DFT (r2SCAN) gives ZnScCrS<sub>4</sub> (space group Imma) an electrons per atom (filled shells, Zn 3d) of 10, a band centre from the valence band top (filled shells, Zn 3d) of -6.49 eV, an electrons per atom (filled shells, Sc 3d) of 1.6, an electrons per atom (filled shells, Cr 3d) of 4.6, a band centre from the valence band top (filled shells, Cr 3d) of -2.03 eV and an electrons per atom (filled shells, S 3p) of 4.9.

r2SCAN+rVV10 predicts that La<sub>2</sub>RhTe (space group P2<sub>1</sub>/m) has a permittivity at 633 nm (ε1) of 8.2 and a permittivity at 633 nm (ε2) of 11.

r2SCAN+rVV10 predicts that C<sub>14</sub>H<sub>19</sub>NO<sub>4</sub> (space group P-1) has an electrons per atom (filled shells, N 2p) of 2.3 and a band centre from the valence band top (filled shells, N 2p) of -7.22 eV.

DFT (r2SCAN) predicts that Tm<sub>2</sub>Rh<sub>3</sub>Ge<sub>5</sub> (space group C2/c) has a mean Bader charge (Tm) of 1.70 e, a mean Bader charge (Rh) of -0.90 e and a mean Bader charge (Ge) of -0.14 e.

r2SCAN+U predicts that Sr<sub>2</sub>InMoO<sub>6</sub> (space group P2<sub>1</sub>/c) has a bulk over shear modulus of 2.22, a longitudinal sound speed of 6.44 km/s, a transverse sound speed of 3.41 km/s, a mean sound speed of 3.81 km/s, a Debye temperature of 479 K and a minimum lattice thermal conductivity of 1.3 W/(m K).

hybrid DFT (HSE06) gives SrBi2FeO6 (space group R3) a calculated least direct gap of 1.20 eV.

DFT (r2SCAN) gives Sr3Cu3(PO4)4 (space group C2/c) an energy above hull of 6 meV/atom, a cohesive energy of 5.36 eV/atom and a density of 4.03 g/cm³.

hybrid DFT (HSE06) gives Cs<sub>2</sub>Cu(CO<sub>3</sub>)<sub>2</sub> (space group C2/m) a calculated band gap of 3.73 eV.

Experiment gives (Cl3)(AsF6) (P21/c) a volume of 17.96 Å³/atom (130 K, diffraction). r2SCAN+rVV10 gives (Cl<sub>3</sub>)(AsF<sub>6</sub>) (space group P2<sub>1</sub>/c) a volume of 17.0 Å³/atom.

DFT (r2SCAN) predicts that Y<sub>8</sub>NiPd<sub>2</sub> (space group C2/m) has a mean Bader charge (Y) of 1.08 e, a mean Bader charge (Ni) of -2.92 e and a mean Bader charge (Pd) of -2.87 e.

r2SCAN+rVV10 gives C<sub>41</sub>H<sub>35</sub>FeNP<sub>2</sub> (space group P1) an electron mass (at 16° from the normal to the ac plane) of 4.9 m_e, an electron mass (at 20° from [101]) of 8.8 m_e and an electron mass (at 16° from [10−1]) of 20 m_e.

DFT (r2SCAN) predicts that MgTi<sub>2</sub>O<sub>2</sub>(PO<sub>4</sub>)<sub>2</sub> (space group P2<sub>1</sub>/c) has an electron effective mass of 5.80 m_e.

DFT (r2SCAN) gives Cu<sub>4</sub>Sb (space group I4/m) an elastic constant (C16) of -6.6 GPa.

DFT (r2SCAN) gives W5Mo7 (space group C2/m) a nearest neighbours (Mo–Mo) of 2.73 Å and a nearest neighbours (W–Mo) of 2.73 Å.

DFT (r2SCAN) gives ScIrGa4Al (space group P4/mmm) a permittivity at 633 nm (ε1) of -2.9 and a permittivity at 633 nm (ε2) of 20.

r2SCAN+rVV10 predicts that Cs3AuSe2 (space group R-3c) has a formation energy of -1.12 eV/atom.

r2SCAN+rVV10 predicts that SnIrS<sub>3</sub> (space group P2<sub>1</sub>/m) has an interband ε2 (0.5 eV) of 5.3, an interband ε2 (0.75 eV) of 6.0, an interband ε2 (1 eV) of 7.0, an interband ε2 (1.25 eV) of 10, an interband ε2 (1.5 eV) of 9.7 and an interband ε2 (2 eV) of 15.

DFT (r2SCAN) predicts that TlHgScF<sub>6</sub> (space group P312) has a hole mass (in the ab plane) of 2.1 m_e and a hole mass (along c) of 1.9 m_e.

DFT (r2SCAN) predicts that Ca<sub>2</sub>PdZn (space group P4/mmm) has a nearest neighbours (Ca–Pd) of 3.09 Å and a nearest neighbours (Ca–Zn) of 3.09 Å.

DFT (r2SCAN) gives TlMnAs3S6 (space group P31c) an electrons per atom (filled shells, Tl 6s) of 2.0, a band centre from the valence band top (filled shells, Tl 6s) of -4.47 eV, an electrons per atom (filled shells, Tl 6p) of 0.9, an electrons per atom (filled shells, Mn 3d) of 5.3, a band centre from the valence band top (filled shells, Mn 3d) of -2.57 eV and an electrons per atom (filled shells, As 4s) of 1.8.

DFT (r2SCAN) gives YZnIn (space group P-6m2) a plasma frequency of 4.90 eV, a rms Fermi velocity of 6.21 ×10⁵ m/s, a resistivity times mean free path of 13.4 ×10⁻¹⁶ Ω m², a lowest plasma frequency of 4.60 eV, a highest plasma frequency of 5.45 eV and a resistivity times mean free path along best axis of 10.2 ×10⁻¹⁶ Ω m².

DFT (r2SCAN) predicts that La<sub>2</sub>Au<sub>3</sub>Zn<sub>5</sub> (space group Ibam) has a volume of 20.3 Å³/atom.

DFT (r2SCAN) predicts that MgPtSn<sub>2</sub> (space group Cmcm) (remark: metallic, and in good metals electrons carry most of the heat) has a bulk over shear modulus of 5.21, a longitudinal sound speed of 3.53 km/s, a transverse sound speed of 1.38 km/s, a mean sound speed of 1.57 km/s, a Debye temperature of 168 K and a minimum lattice thermal conductivity of 0.45 W/(m K).

r2SCAN+rVV10 predicts that C<sub>12</sub>H<sub>5</sub>CrF<sub>10</sub>O<sub>2</sub>P (space group P-1) has a mean Bader basin volume (Cr) of 9.1 Å³, a mean Bader basin volume (H) of 5.7 Å³, a mean Bader basin volume (C) of 8.0 Å³, a mean Bader basin volume (P) of 11.5 Å³, a mean Bader basin volume (O) of 19.6 Å³ and a mean Bader basin volume (F) of 14.3 Å³.

DFT (r2SCAN) predicts that CaPdPtGa<sub>2</sub> (space group I-4m2) has a states at the Fermi level of 0.47 per eV per atom.

DFT (r2SCAN) gives LaRh<sub>3</sub>P<sub>2</sub> (space group C2/m) a resistivity times mean free path along worst axis of 70.7 ×10⁻¹⁶ Ω m².

r2SCAN+U predicts that LiIn2TiCl6 (space group P-1) has a field gradient Vzz (Li) of -0.029 ×10²¹ V/m², a field gradient's asymmetry (Li) of 0.52, a quadrupole coupling size (Li) of 0.028 MHz, a highest NQR line (Li) of 0.015 MHz, a field gradient Vzz (In) of 1.32 ×10²¹ V/m² and a field gradient's asymmetry (In) of 0.68.

DFT (r2SCAN) predicts that Ca<sub>2</sub>MgRh<sub>5</sub>Si<sub>2</sub> (space group P4/mbm) has a quadrupole coupling size (Mg) of 0.308 MHz, a highest NQR line (Mg) of 0.093 MHz, a field gradient Vzz (Si) of 1.11 ×10²¹ V/m² and a field gradient's asymmetry (Si) of 0.20.

DFT (r2SCAN) gives LiTa2Ru3 (space group P4/mmm) a states at Fermi level with spin-orbit coupling of 0.27 per eV per atom and a cohesive energy with spin-orbit coupling of 6.18 eV/atom.

r2SCAN+U predicts that SrFe<sub>2</sub>(PO<sub>4</sub>)<sub>2</sub> (space group P2<sub>1</sub>/c) has a field gradient Vzz (Sr) of -5.97 ×10²¹ V/m², a field gradient's asymmetry (Sr) of 0.73, a quadrupole coupling size (Sr) of 44.0 MHz and a highest NQR line (Sr) of 7.01 MHz.

DFT (r2SCAN) predicts that Ti<sub>8</sub>PtSn<sub>2</sub> (space group C2/m) has a plasma frequency of 1.72 eV, a rms Fermi velocity of 1.50 ×10⁵ m/s, a resistivity times mean free path of 27.5 ×10⁻¹⁶ Ω m², a lowest plasma frequency of 1.62 eV, a highest plasma frequency of 1.83 eV and a resistivity times mean free path along best axis of 26.0 ×10⁻¹⁶ Ω m².

DFT (r2SCAN) predicts that SrLa<sub>2</sub>Si<sub>6</sub> (space group P6/mmm) has a resistivity times mean free path along worst axis of 23.3 ×10⁻¹⁶ Ω m².